First-principles data

## dysprosium ferrite orthoferrite
r2SCAN+U results
remark: 4f levels left out
calculated least direct gap: 2.68 eV
calculated band gap with spin-orbit coupling: 2.67 eV
observed: DyFeO3 (Pnma): band gap = 2.1 eV (nanostructure)

## monoclinic Na6Sn2Se7 (C2/c)
HSE06 results
calculated least direct gap: 2.41 eV
calculated band gap with spin-orbit coupling: 2.35 eV

## SrCa(CO3)2 (Pmc21)
HSE06 results
calculated least direct gap: 6.89 eV

## orthorhombic Zn5Te4S (Imm2)
HSE06 results
calculated least direct gap: 1.89 eV
calculated band gap with spin-orbit coupling: 1.69 eV
density: 5.34 g/cm³
energy above competing phases: 30 meV/atom

## orthorhombic barium metatitanate
HSE06 results
calculated least direct gap: 4.21 eV
calculated band gap with spin-orbit coupling: 3.76 eV
observed: BaTiO3 (P4mm): smallest direct gap = 3.05 eV (298 K, optical absorption), band gap = 3.2 eV

## pyrochlore Ho2V2O7
HSE06 results
remark: 4f levels left out
calculated least direct gap: 2.35 eV

## trigonal Mg4HgSe5 (P3m1)
HSE06 results
calculated least direct gap: 1.52 eV

## monoclinic bismuth magnesium titanate (Bi2MgTiO6) (Pc)
HSE06 results
calculated least direct gap: 4.04 eV
calculated band gap with spin-orbit coupling: 3.35 eV